Computed values

| Compound | Symmetry | Case | Method | Remark | Result | measured |
|---|---|---|---|---|---|---|
| hexagonal ScCo₆Ge₆ (10-11) surface | P6/mmm | slab thickness = 3.8 Å | r2SCAN | - | mean nearest-neighbour (NN) spacing 2.316 Å; extent of the slab's atomic coordinates along the surface normal 4.380 Å; separation of the closest pair of atoms 2.241 Å | - |
| tetragonal ScRhNi₂B | P4/mmm | - | vdW-DF3-opt1 | - | average DOS within approximately ±0.4 eV of the Fermi level 0.624 states/eV per atom | - |
| Cs4RhO4 | C2/m | - | PBEsol | - | ΔEf -1.17 eV atom⁻¹ | - |
| orthorhombic Sc₃RhNi₂Si₃ | Amm2 | - | PBEsol | - | computed band gap Eg 0.00 eV | - |
| A15 trivanadium silicide | - | Pb on the Si site, dopant: Pb, 25% | r2SCAN | - | average DOS within approximately ±0.4 eV of the Fermi level 1.056 states/eV per atom | - |
| L12 TaRh₃ | Pm-3m | Sn on the Ta site, site fraction 1/8 | HSE06 | - | average DOS within approximately ±0.4 eV of the Fermi level 0.384 states/eV per atom | - |
| monoclinic Hf₂NbVN₄ (010) surface | Cm | slab thickness = 7.8 Å | PBEsol | - | average DOS within approximately ±0.2 eV of the Fermi level 0.474 states/eV per atom | - |
| chalcopyrite zinc germanium diarsenide | - | Br on the As site, site fraction 1/16 | HSE06 | - | computed largest energy gap near the Fermi level 0.784 eV; computed energy separation between the highest filled and lowest empty states 0.784 eV | undoped ZnGeAs2 (I-42d): band gap = 1.15 eV |
| NbAu2 | P6/mmm | (11-20) surface, 4.6 Å film | HISS | - | average DOS within approximately ±0.2 eV of the Fermi level 0.928 states/eV per atom | - |
| Fe3Pt5Co2 | P2/m | - | MACE-MPA-0 (machine-learned potential) | - | ΔEf -0.19 eV atom⁻¹ | - |
| tetragonal TiVMoCo (110) surface | P4mm | slab thickness = 10.6 Å | PBEsol | - | average DOS within approximately ±0.2 eV of the Fermi level 1.106 states/eV per atom | - |
| monoclinic GaAlNP | Cm | S on the P site (site 2 of 3), site fraction 1/9 | PBEsol | - | energy of substitution -0.54 eV | - |
| rock-salt lanthanum monoantimonide | Fm-3m | neutral vacancy on the La sublattice, periodic cell with 32 atoms | PBEsol | - | average DOS within approximately ±0.4 eV of the Fermi level 0.446 states/eV per atom | - |
| triclinic MgAg₈Sn₂ | P-1 | neutral C interstitial defect, periodic cell with 33 atoms | PBEsol | - | average DOS within approximately ±0.4 eV of the Fermi level 0.289 states/eV per atom | - |
| InGaAs2 | I-42m | neutral As-on-Ga antisite (site 1 of 2), 32-atom cell, from the pure elements | rev-vdW-DF2 | doubtful: it includes the strain energy of another functional's geometry | defect formation enthalpy ΔHf 2.00 eV | - |
| orthorhombic MgCdSe₂ | Pmc2₁ | neutral vacancy on the Se sublattice (site 2 of 2), 32-atom supercell, elemental reference states | BLYP+D3 | doubtful: it includes the strain energy of another functional's geometry | defect formation enthalpy ΔHf 3.19 eV | - |
| trigonal Ti₂SnO₆ (10-11) surface | P-31m | slab thickness = 12.4 Å | LDA | - | ionization energy 7.66 eV | - |
| orthorhombic Y₂Zn₈InGa | Immm | - | r2SCAN | - | average DOS within approximately ±0.4 eV of the Fermi level 0.321 states/eV per atom; energy of mixing ΔE_mix (reference states: YZn₄Ga and YZn₄In, both in space group Cmmm) 3.712 meV/atom | - |
| In3PAsSb | P-4m2 | - | HSE06 | - | computed largest energy gap near the Fermi level 0.341 eV; computed energy separation between the highest filled and lowest empty states 0.341 eV | - |
| monoclinic FeAg₂ZnO₄ | P2/m | neutral antisite Fe on the Ag sublattice (site 2 of 2), 32-atom supercell, elemental reference states | r²SCAN+rVV10 | doubtful: it includes the strain energy of another functional's geometry | defect formation enthalpy ΔHf -0.84 eV | - |
| ScRh2Ni | P4/mmm | - | LDA | - | average DOS within approximately ±0.4 eV of the Fermi level 1.097 states/eV per atom | - |
| tetragonal NaBe₄As₃ | P4/mmm | neutral H interstitial defect, 64-atom supercell, elemental reference states | PBEsol | - | defect formation enthalpy ΔHf 2.05 eV | - |
| monoclinic CaAl₂O₄ (calcium monoaluminate) | P2₁/m | (010) surface, slab thickness = 9.4 Å | HSEsol | - | computed band gap Eg 5.41 eV | - |
| monoclinic TiMo₃S₇Se | Pm | neutral antisite S on the Mo sublattice (next to 5 S and 1 Se), 24-atom supercell, elemental reference states | HSE06+D3(BJ) | doubtful: it includes the strain energy of another functional's geometry | defect formation enthalpy ΔHf 5.83 eV | - |